DFT results

r2SCAN with HSE06 band edges run on WO3 (P21/c, no. 14), B replacing O (B_O), on the 4e site with 2 W neighbours at a mean 1.91 Å, with the pure elements as reservoirs (remark: a lower state may be missing; an unsure finite-size correction; not checked against measurements) finished: formation energy with Fermi level in mid gap = -4.33 eV, most stable charge with Fermi level in mid gap = 5 e
RPBE//r2SCAN+rVV10 run on Si(100)-(2×1) with each dimer carrying OH on one atom and H on the other, OH always on the same side of the row, reaction O-H* + O-HfCl3* → (O)2HfCl2* + HCl (later ligand exchange; following O-H* + HfCl4 → O-HfCl3* + HCl; the grafted Hf is bonded to one O and one OH of the surface), 1.18 nm² cell (remark: r2SCAN+rVV10 missed its lab check on barriers) finished: activation barrier = 0.60 eV, reverse barrier (from the adsorbed products) = 0.16 eV, overall barrier (largest rise from any state to a later one, desorption included) = 0.60 eV
harmonic transition-state theory on optB88-vdW//rev-vdW-DF2 run on CCHCHCHO* dissociation to CCHCHCO* + H* at the (110) surface of tungsten (remark: the same calculation in rev-vdW-DF2 missed its lab check on barriers) finished: log10 of the forward rate constant in s⁻¹ (200 °C) = 9.6, log10 of the forward rate constant in s⁻¹ (300 °C) = 10.2, log10 of the forward rate constant in s⁻¹ (400 °C) = 10.6, log10 of the backward rate constant in s⁻¹ (300 °C, per site at unit coverages) = 4.2
optB88-vdW//rev-vdW-DF2 run on IrSi (Pnma), (001) surface, outer planes as cut: Si/Ir/Ir/Si at depths of 0.0/0.9/1.4/2.3 Å, axes: 5.6 × 3.3 × 6.3 Å (remark: not checked against measurements) finished: work function = 4.97 eV; vs observed: IrSi (Pnma): work function = 5.08 eV (photoemission in UHV)